When AgAuTe4 (P2/c) is measured, the bulk modulus is 41.1 GPa (low-pressure monoclinic P2/c, single crystal, 300 K, high-pressure XRD). BEEF-vdW gives AgAuTe4 in P2/c a bulk modulus K of 26 GPa.